Calculated properties

With revPBE0, we obtain for Te on the vanadium site in zircon-type scandium vanadate (sublattice concentration 1/8) a theoretical maximum bandgap in the neighbourhood of the Fermi energy of 2.523 eV, a theoretical E$_{LUMO}$ − E$_{HOMO}$ of 2.434 eV, a total spin moment per cell of 1 μ_B and a maximum site-projected spin moment of 0.164 μ_B. When undoped ScVO4 (I41/amd) is measured, the optical gap is 3.49 eV (77 K, lowest band of the luminescence excitation spectrum).
With SOGGA11-X, we obtain for Te on the Se site (site 1 of 2) in CuSe$_{2}$Br in P2$_{1}$/c (sublattice concentration 1/16) a theoretical maximum bandgap in the neighbourhood of the Fermi energy of 3.312 eV and a theoretical E$_{LUMO}$ − E$_{HOMO}$ of 3.312 eV.
Calculations on tetragonal tungsten trioxide in P4/nmm with r2SCAN+rVV10 yield a theoretical maximum bandgap in the neighbourhood of the Fermi energy of 0.784 eV and a theoretical E$_{LUMO}$ − E$_{HOMO}$ of 0.784 eV. As measured, WO3 (monoclinic, P21/c) has a band gap of 2.8 eV.
With HSE06 hybrid DFT, we obtain for InAl$_{5}$N$_{5}$P in Cm a theoretical maximum bandgap in the neighbourhood of the Fermi energy of 0.816 eV and a theoretical E$_{LUMO}$ − E$_{HOMO}$ of 0.816 eV.
Calculations on alpha-BaZrP2O8 in C2/m with HSE06 hybrid DFT yield a theoretical maximum bandgap in the neighbourhood of the Fermi energy of 6.159 eV and a theoretical E$_{LUMO}$ − E$_{HOMO}$ of 6.159 eV.
Calculations on Ti on the Nb site in ordered LiTa$_{0.5}$Nb$_{0.5}$O$_{3}$ in P4mm (sublattice concentration 1/4) with r2SCANh (remark: doubtful: a hybrid seldom loses a moment, so this one has probably kept a false state from its start) yield a theoretical maximum bandgap in the neighbourhood of the Fermi energy of 3.053 eV, a theoretical E$_{LUMO}$ − E$_{HOMO}$ of 0.000 eV, a total spin moment per cell of 0.000 μ_B and a maximum site-projected spin moment of 0.001 μ_B.
Calculations on I on the Br site in Cs$_{2}$PbGeBr$_{6}$ in I4/mmm (sublattice concentration 1/18) with rev-vdW-DF2 yield a theoretical maximum bandgap in the neighbourhood of the Fermi energy of 1.230 eV and a theoretical E$_{LUMO}$ − E$_{HOMO}$ of 1.230 eV.
With RS-DDH, we obtain for a neutral Pd-on-Mn antisite in MnPdO$_{4}$ in C2/m (supercell of 36 atoms) (remark: not the ground state) a theoretical maximum bandgap in the neighbourhood of the Fermi energy of 2.234 eV, a theoretical E$_{LUMO}$ − E$_{HOMO}$ of 2.234 eV, a total spin moment per cell of 15 μ_B and a maximum site-projected spin moment of 2.770 μ_B.
Calculations on CaMg$_{2}$PAs in P3m1 with DD-RSH-CAM yield a theoretical maximum bandgap in the neighbourhood of the Fermi energy of 2.113 eV and a theoretical E$_{LUMO}$ − E$_{HOMO}$ of 2.113 eV.
Calculations on Rb$_{2}$ThAg$_{2}$Se$_{4}$ in C2/m with DSH yield a theoretical maximum bandgap in the neighbourhood of the Fermi energy of 2.478 eV and a theoretical E$_{LUMO}$ − E$_{HOMO}$ of 2.478 eV.
Calculations on S on the O site in barium manganese tungstate in I4/mmm (sublattice concentration 1/18) with PBE0 (remark: not the ground state) yield a theoretical maximum bandgap in the neighbourhood of the Fermi energy of 2.579 eV, a theoretical E$_{LUMO}$ − E$_{HOMO}$ of 2.579 eV, a total spin moment per cell of 15 μ_B and a maximum site-projected spin moment of 4.302 μ_B.
Calculations on Cd on the Ga site (site 4 of 4) in ordered In$_{0.125}$Ga$_{0.5}$Al$_{0.375}$As in Pm (sublattice concentration 1/16) with r2SCAN meta-GGA yield a theoretical maximum bandgap in the neighbourhood of the Fermi energy of 1.184 eV and a theoretical E$_{LUMO}$ − E$_{HOMO}$ of 0.000 eV.
Calculations on ScSb3Se3Te3 in Cm with B1WC yield a theoretical maximum bandgap in the neighbourhood of the Fermi energy of 0.896 eV and a theoretical E$_{LUMO}$ − E$_{HOMO}$ of 0.896 eV.
Calculations on Se on the O site in AgNCO in P2$_{1}$/m (sublattice concentration 1/8) with DD-PBE0 yield a theoretical maximum bandgap in the neighbourhood of the Fermi energy of 4.928 eV and a theoretical E$_{LUMO}$ − E$_{HOMO}$ of 4.928 eV.
Calculations on Ge substituting for Ga in InGa2Al3P6 in P-4m2 (1 in 4) with DFT (PBEsol) yield a theoretical maximum bandgap in the neighbourhood of the Fermi energy of 0.961 eV and a theoretical E$_{LUMO}$ − E$_{HOMO}$ of 0.000 eV.
Calculations on ordered In$_{0.5}$Ga$_{0.375}$Al$_{0.125}$P in Cm with HSE06 hybrid DFT yield a theoretical maximum bandgap in the neighbourhood of the Fermi energy of 1.729 eV and a theoretical E$_{LUMO}$ − E$_{HOMO}$ of 1.729 eV.
With DFT (PBEsol), we obtain for Rh on the Si site in chalcopyrite cadmium silicon arsenide (sublattice concentration 1/8) (remark: doubtful) a theoretical maximum bandgap in the neighbourhood of the Fermi energy of 0.228 eV. When undoped CdSiAs2 (chalcopyrite, I-42d) is measured, the band gap is 1.55 eV (at Γ).
With PBE0, we obtain for Au on the Nb site in calcium pyroniobate in Fd-3m (sublattice concentration 1/8) (remark: doubtful) a theoretical maximum bandgap in the neighbourhood of the Fermi energy of 1.899 eV. In experiments on undoped Ca2Nb2O7 (phase not stated), the band gap is 4.3 eV (powder).
With HSE06 hybrid DFT, we obtain for As on the Ge site in Ge$_{2}$N$_{2}$O in Cm (sublattice concentration 1/12) a theoretical maximum bandgap in the neighbourhood of the Fermi energy of 1.942 eV, a theoretical E$_{LUMO}$ − E$_{HOMO}$ of 1.505 eV, a total spin moment per cell of 1 μ_B and a maximum site-projected spin moment of 0.229 μ_B.
With HSE06 hybrid DFT, we obtain for Te on the Se site in Ag$_{2}$HgSiS$_{2}$Se$_{2}$ in C2 (sublattice concentration 1/8) a theoretical maximum bandgap in the neighbourhood of the Fermi energy of 1.117 eV and a theoretical E$_{LUMO}$ − E$_{HOMO}$ of 1.117 eV.
Calculations on Mg$_{6}$ZrS$_{8}$ in I4/mmm with DD-PBE0 yield a theoretical maximum bandgap in the neighbourhood of the Fermi energy of 3.083 eV and a theoretical E$_{LUMO}$ − E$_{HOMO}$ of 3.083 eV.
With HSE06 hybrid DFT, we obtain for Si on the P site in ordered In$_{0.5}$Al$_{0.5}$P$_{0.5}$As$_{0.5}$ in P-4m2 (sublattice concentration 1/8) a theoretical maximum bandgap in the neighbourhood of the Fermi energy of 1.493 eV and a theoretical E$_{LUMO}$ − E$_{HOMO}$ of 0.000 eV.
With optB88-vdW, we obtain for Bi substituting for Hg in Cd2HgZnTe4 in Pm (1 in 4) a theoretical maximum bandgap in the neighbourhood of the Fermi energy of 0.596 eV and a theoretical E$_{LUMO}$ − E$_{HOMO}$ of 0.000 eV.
With HSE06 hybrid DFT, we obtain for ordered K$_{0.5}$Na$_{0.5}$RuO$_{3}$ in C2/c (remark: not the ground state) a theoretical maximum bandgap in the neighbourhood of the Fermi energy of 2.303 eV, a theoretical E$_{LUMO}$ − E$_{HOMO}$ of 2.303 eV and a maximum site-projected spin moment of 0.487 μ_B.
Calculations on Hg substituting for Tl in TlGaF6 in R-3 (1 in 4) with DFT (PBEsol) yield a theoretical maximum bandgap in the neighbourhood of the Fermi energy of 2.160 eV and a theoretical E$_{LUMO}$ − E$_{HOMO}$ of 0.000 eV.
Calculations on S on the N site (site 1 of 6) in ordered In$_{0.625}$Al$_{0.375}$N in Pm (sublattice concentration 1/16) with WC yield a theoretical maximum bandgap in the neighbourhood of the Fermi energy of 0.711 eV and a theoretical E$_{LUMO}$ − E$_{HOMO}$ of 0.000 eV.
Calculations on Al on the Ga site in B1 gallium nitride (3.7% Al doping) with HISS yield a theoretical maximum bandgap in the neighbourhood of the Fermi energy of 2.789 eV and a theoretical E$_{LUMO}$ − E$_{HOMO}$ of 2.789 eV. Measurements on undoped GaN (hexagonal) find a band gap of 3.4 eV (298 K, direct, approximate).
With GW (G0W0 from HSE06), we obtain for Ba3SiO5 in I4/mcm a theoretical maximum bandgap in the neighbourhood of the Fermi energy of 5.592 eV and a theoretical E$_{LUMO}$ − E$_{HOMO}$ of 5.592 eV.
Calculations on O substituting for F in K4H3F in Pm-3m (1 in 4) with WC yield a theoretical maximum bandgap in the neighbourhood of the Fermi energy of 3.296 eV and a theoretical E$_{LUMO}$ − E$_{HOMO}$ of 0.000 eV.
Calculations on a neutral Cu interstitial defect in cubic potassium bismuthide (supercell of 32 atoms) with HSE06 hybrid DFT (remark: doubtful: the k-mesh, or the interpolation on it, may be too coarse) yield a theoretical maximum bandgap in the neighbourhood of the Fermi energy of 0.382 eV and a total spin moment per cell of 1 μ_B.
With Hartree-Fock, we obtain for Cu7IrAl8O16 in P2/m (far pair) (remark: doubtful: the cells may be in different spin or electronic states, so their differences needn't come from the stated change) a theoretical maximum bandgap in the neighbourhood of the Fermi energy of 5.313 eV and a theoretical E$_{LUMO}$ − E$_{HOMO}$ of 5.313 eV.
Calculations on a neutral Rb vacancy in RbZnI3 in C2/m (30-atom cell) with r2SCAN meta-GGA yield a theoretical maximum bandgap in the neighbourhood of the Fermi energy of 3.719 eV and a theoretical E$_{LUMO}$ − E$_{HOMO}$ of 0.000 eV.